DFT results

## rock-salt VC (space group Fm-3m)
LDA results
cell volume per atom: 9 Å3/atom
experiment: volume 9.14 Å³/atom (diffraction)